| Crystal | Symmetry | System | Theory | Remark | Work function [eV] | measured |
|---|---|---|---|---|---|---|
| AgCu$_{9}$(110) | Pmmm | d$_{slab}$ = 4.2 Å | HSE06 | - | 4.62 | - |
| Y$_{2}$Hf$_{2}$N$_{3}$(010) | C2/m | d$_{slab}$ = 6.7 Å | PBEsol | - | 3.04 | - |
| NiSn(10$\bar{1}$1) | P6/mmm | d$_{slab}$ = 5.2 Å | r2SCAN | - | 4.46 | - |
| ScRh$_{6}$Ga$_{5}$(010) | Cmmm | d$_{slab}$ = 12.8 Å | MS0 | - | 4.93 | - |
| Co$_{7}$Pt$_{6}$(10$\bar{1}$1) | R$\bar{3}$m | d$_{slab}$ = 8.1 Å | r2SCAN | - | 4.88 | - |
| TiCu$_{2}$ | - | (10-10) film, about 7 Å thick, with cobalt in place of the outermost copper | PBEsol | - | 4.69 | - |
| LaIrGe2Si | I4mm | (100) surface, 4.4 Å film | vdW-DF2 | - | 4.08 | - |
| Ru2RhAl3 | P4/mmm | (110) surface, 8.4 Å film | HISS+SOC | - | 4.77 | - |
| SrNiGe$_{2}$(11$\bar{2}$0) | R$\bar{3}$m | d$_{slab}$ = 4.0 Å | PBEsol | - | 3.54 | - |
| PtZn$_{3}$ | - | (100) film, about 8 Å thick, with cobalt in place of the outermost platinum | HSE06 | doubtful | 3.97 | - |
| TaV$_{2}$N(001) | C2/m | d$_{slab}$ = 11.3 Å | AM05 | - | 2.82 | - |
| rock-salt ScAs(001) | Fm$\bar{3}$m | d$_{slab}$ = 8.1 Å | LDA | - | 4.41 | - |
| VWMo$_{2}$Si$_{8}$(010) | Cmm2 | d$_{slab}$ = 3.9 Å | r2SCAN+rVV10+SOC | - | 4.48 | - |
| Hf$_{3}$RhCu$_{2}$ | - | (110) film, ~9 Å thick ({110} of the parent cubic lattice), outermost Cu replaced by Au | HSE03 | - | 4.15 | - |
| CaPdAgSi2 | I-4m2 | (100) surface, 10.5 Å film | LDA | - | 4.34 | - |
| Hf2ZnIn | P4/mmm | (110) surface, 10.7 Å film | r2SCAN+SOC | - | 4.06 | - |
| (010) Ca₂GeRhSn surface | C2/m, #12 | 6.6 Å thick | HSEsol | - | 3.64 | - |
| CaLaSi$_{2}$(001) | Cmcm | d$_{slab}$ = 13.1 Å | r2SCAN+D3(BJ) | - | 3.69 | - |
| ZrMnPt$_{2}$ | - | (100) film, about 8 Å thick, with titanium in place of the outermost manganese | HSE06 | doubtful | 4.06 | - |
| Cu$_{2}$Al$_{3}$(11$\bar{2}$0) | P$\bar{3}$m1 | d$_{slab}$ = 6.1 Å | HSE06 | - | 4.62 | - |
| HfRuNiSi$_{2}$(100) | I$\bar{4}$m2 | d$_{slab}$ = 3.8 Å | PBEsol | - | 4.47 | - |
| Pt3In8Ga | Pm-3m | (111) surface, 3.7 Å film | rev-vdW-DF2 | - | 4.27 | - |
| Ba$_{2}$Ag | - | (100) film, around 12 Å in thickness | TM | - | 2.74 | - |
| CuGe$_{2}$P$_{3}$(010) | Cc | d$_{slab}$ = 17.0 Å | r2SCAN+D3(BJ)-ATM | doubtful | 4.85 | - |
| ZrMoGe(001) | Pnma | d$_{slab}$ = 12.4 Å | r2SCAN+SOC | - | 4.17 | - |
| CoSn$_{2}$ | - | (100) film, around 13 Å in thickness | LDA | - | 4.49 | - |
| ScPd | - | (110) film, about 9 Å thick | LDA | - | 3.06 | - |
| 1T-TiTe$_{2}$ | P$\bar{3}$m1 | sheet, 3 layers thick | r2SCAN+D3(BJ) | - | 4.97 | TiTe2 (1T-CdI2 type, P-3m1): work function 5.5 eV ((001) face, very-low-energy electron diffraction) |
| Sc$_{3}$Ir$_{2}$Ga$_{4}$ | - | (001) film, ≈14-Å-thick layer, indices in the ordered crystal's lattice basis | r2SCAN | - | 4.20 | - |
| Mn$_{2}$Ga$_{2}$Sn | - | (0001) film, slab thickness of about 15 Å, indexed in the ordered cell, Ga atoms nearest the surface replaced with Cd | r2SCAN | - | 3.97 | - |
| ScGe$_{2}$(100) | Cmcm | d$_{slab}$ = 5.8 Å | PBEsol | - | 4.05 | - |
| SrPtGe$_{3}$(100) | I4mm | d$_{slab}$ = 4.5 Å | rVV10 | - | 4.13 | - |